First-principles data

Crystal, Symmetry, System, expt., Functional, Remark, Result
half-Heusler TiCoSb, F-43m, uniaxial [110] strain of +2.4%, "unstrained TiCoSb (half-Heusler, F-43m): highest zone-centre phonon = 264 cm⁻¹ (300 K, Raman spectroscopy)", DFT-PBEsol, without LO-TO splitting, top zone-centre optical mode 264 cm^-1
InAlGaP₃, Cm, -, -, PET-MAD-S 1.6 (machine-learned potential), -, softest optical mode frequency at q = 0 (negative if unstable) 58.35 cm^-1
Mn₂Ni₂N, Cmmm, pressure: 12 GPa, -, DFT (r2SCAN), -, magnetic moment 1.53 Bohr magnetons per atom
In2GaP3, Imm2, -, -, PBE+D3, -, mh* (harmonic average over directions) 0.134 m0
h-BN, -, uniaxial [1-100] strain of -2.4%, "unstrained BN (hexagonal, P63/mmc): band gap = 6.4 eV (approximate)", non-SCC DFTB+LJ (tight binding), "doubtful: the cells may differ in a second way, such as a distortion that only some of them made, so their differences needn't come from the stated change", calculated energy band gap 3.42 eV
WMoS3Se, P3m1, -, -, DFT (LDA), -, formation energy per atom -0.94 eV atom⁻¹
ordered In₀.₅Ga₀.₅Te, P4/mmm, -, -, RPBE, without LO-TO splitting, top zone-centre optical mode 121 cm^-1
cubic Ag₂O, -, pressure: 2 GPa, Ag2O (Pn-3m) at ambient pressure: volume = 17.98 Å³/atom (diffraction), DFT (LDA), -, volume per atom 16.4 Å³ per atom